Calculated properties

DFT-r2SCAN predicts that a neutral Si monovacancy (site 3 of 3) in ordered Sn0.25Ge0.375Si0.375 [P1, triclinic] (32-atom simulation cell, with respect to the elemental phases) (remark: doubtful: it includes the strain energy of another functional's geometry) has an energy of formation of 2.38 eV.

DFT-PBEsol gives the ordered In0.5Al0.5N (010) surface [Pna2_1, orthorhombic] (16.6 Å thick layer) an electron affinity (EA) of 4.30 eV.

DFT-r2SCAN predicts that RuSbAs [Pmn2_1, orthorhombic] (at a (010) biaxial strain of -1%, indices referred to the ordered structure's axes) has a computed max. energy gap near EF of 0.245 eV and a computed occupied-unoccupied gap of 0.245 eV.

HSE06@PBE gives the In2PBr (100) surface [Pmn2_1, orthorhombic] (4.1 Å thick layer) a VBM depth below vacuum of 5.49 eV.

PET-OMat-S (machine-learned potential) predicts that NaAg2In3S6 [C2/m, monoclinic] has a shear modulus (VRH average) of 18.99 GPa, an isotropic Young's modulus in the Voigt–Reuss–Hill (VRH) scheme of 48.98 GPa, a highest Γ-point phonon frequency of the simulation cell of 277.2 cm⁻¹, an alloy formation enthalpy from the R-3m parent compounds NaInS2 and AgInS2 of -0.800 meV atom⁻¹, a Voigt-Reuss-Hill Poisson ratio ν_VRH of 0.290 and a polycrystalline longitudinal elastic wave velocity vl of 3.541 km s⁻¹.

DFT-PBEsol gives the rutile titanium(IV) oxide (100) surface (4.6 Å thick layer) an electron affinity (EA) of 4.75 eV. In experiments on TiO2 (rutile, P42/mnm), the electron affinity is 3.9 eV (approximate).

DFT-r2SCAN gives substitutional Ge on the In site in WZ indium monophosphide (1 of 18 replaced) (remark: doubtful) a total spin moment ms of the cell of 0.250 μB and a largest single-site spin moment (m_max) of 0.029 μB.

DFT-r2SCAN predicts that La3ScGe3 [P-6m2, hexagonal] has a c44 of 40.45 GPa, a Voigt-Reuss-Hill Poisson ratio ν_VRH of 0.287, a polycrystalline longitudinal elastic wave velocity vl of 4.186 km s⁻¹, a shear sound speed (polycrystalline) of 2.287 km s⁻¹ and a θD from the mean sound velocity of 247.3 K.

DFT-PBE predicts that the Pb2PF (11-20) surface [R-3m, rhombohedral] (6.2 Å thick layer) has a ⟨dNN⟩ of 2.642 angstrom, an extent of the slab's atomic coordinates along the surface normal of 4.297 angstrom and a minimum nearest-neighbour distance of 2.480 angstrom.

DFT-PBEsol gives a sheet of Ge4Se3S a VBM depth below vacuum of 4.35 eV.

DFT-PBE predicts that CoAgCu [P2_1/m, monoclinic] has an E_form of 0.27 eV atom⁻¹.

GFN1-xTB (tight binding) predicts that a free-standing 2D crystal of TaNbW2S8 has a computed band gap Eg of 0.00 eV.

DFT-PBE gives Lu3Sc5Te [P-62m, hexagonal] an E_form of -0.27 eV atom⁻¹.

DFT-PBEsol gives cubic BaF2 [Fm-3m] an atomic volume of 19.2 Å3/atom. In the lab, it shows a volume of 19.86 Å³/atom (diffraction).

DFT-PBEsol gives a neutral O monovacancy (next to 2 Hf and 1 V) in Hf2TiVO8 [P1, triclinic] (supercell size: 36 atoms) (remark: doubtful: it relaxed to a cell whose proportions differ from the given one's by over 8%) a computed max. energy gap near EF of 1.891 eV and a computed occupied-unoccupied gap of 0.138 eV.

DFT (LDA) predicts that the (001) surface of rock-salt ScN [Fm-3m] (20.3 Å film) has a surface energy γ of 1.50 J/m².

HSE03 predicts that Se substituting for I in Rb2BrI [P4/mmm] (1 in 8) has a computed max. energy gap near EF of 2.950 eV, a computed occupied-unoccupied gap of 1.269 eV, a total spin moment ms of the cell of 1 μB and a largest single-site spin moment (m_max) of 0.513 μB.

PBE+D3(BJ) predicts that a neutral Se monovacancy (next to 3 Mo) in TaMoSe4 [P-6m2, hexagonal] (24-atom simulation cell, -0.75% equibiaxial strain parallel to (0001)) has a mean outward displacement of first-shell atoms from the defect site of -0.035 angstrom and a maximum host-atom displacement of 0.041 angstrom.

WC predicts that VP2O7 [P2_1, monoclinic] has a magnetization M of 0.10 μ_B/atom.

optB88-vdW gives a neutral S monovacancy (next to 3 Cr) in CrNbS4 [P-6m2, hexagonal] (supercell size: 24 atoms) a density of states within about 0.4 eV of the Fermi energy of 0.617 states/eV per atom, a spin polarization around the Fermi energy of 27.77 %, a total spin moment ms of the cell of 7.777 μB and a largest single-site spin moment (m_max) of 2.059 μB.

LAK gives a neutral O vacancy (site 2 of 8) in InGa3GeO8 [P1] (26-atom cell, from the pure elements) (remark: doubtful: it includes the strain energy of another functional's geometry) an energy of formation of 4.55 eV.

r2SCANh gives substitutional Cl on the O site in eitelite Na2MgC2O6 (1 of 24 replaced) a computed max. energy gap near EF of 3.427 eV, a computed occupied-unoccupied gap of 3.427 eV, a total spin moment ms of the cell of 1 μB and a largest single-site spin moment (m_max) of 0.183 μB.

DFT-PBEsol gives a free-standing 2D crystal of Hf4Zr2Se11S an enthalpy of mixing from the two-dimensional end members Hf2ZrS6 and Hf2ZrSe6 of the same structure type of -0.829 meV atom⁻¹.

PBEsol+D3 gives the InAl2BP4 (11-20) surface [P3m1, trigonal] (7.5 Å thick layer) (remark: doubtful: it includes the strain energy of another functional's geometry) a surface energy γ of 0.63 J/m².

DFT (LDA) gives substitutional Ir on the Pt site in FePtNi6 [P4/mmm, tetragonal] (1 of 4 replaced) a density of states within about 0.4 eV of the Fermi energy of 1.343 states/eV per atom, a spin polarization around the Fermi energy of -41.47 %, a total spin moment ms of the cell of 26.53 μB and a largest single-site spin moment (m_max) of 2.773 μB.

HSE06@PBE predicts that a sheet of epsilon-InSe [P-6m2] (3 layers) has a computed minimum direct band gap of 1.367 eV. As measured, InSe (P-6m2) has an optical gap of 1.9 eV (film, 2 layers, 300 K, photoluminescence).

PET-OMat-S+D3(BJ) (machine-learned potential) predicts that AlGaSbBi [I2_12_12_1, orthorhombic] has an E_form of 0.04 eV atom⁻¹.

r2SCAN+rVV10 predicts that a neutral O vacancy (site 3 of 4) in SnGeHf2O8 [Cmm2] (24-atom cell, from the pure elements) (remark: doubtful: it includes the strain energy of another functional's geometry) has an energy of formation of 4.93 eV.

DFT-PBEsol gives a (100)-cut slab of Ta6C5Si (film thickness ~10 Å, {110}-oriented with respect to the parent cubic axes, Nb in place of the outermost Ta) a density of states within about 0.2 eV of the Fermi energy of 0.411 states/eV per atom.

DFT-PBE gives the C49-titanium disilicide (001) surface (7.1 Å thick layer) a density of states within about 0.2 eV of the Fermi energy of 0.462 states/eV per atom.

PET-OMat-S (machine-learned potential) predicts that the (100) surface of beta-SrSi2 [I41/amd] (8.8 Å film) has a surface energy γ of 0.74 J/m².

DFT-PBE gives the RuCo5Ni (010) surface [Cm, monoclinic] (3.8 Å thick layer) a surface energy γ of 2.44 J/m².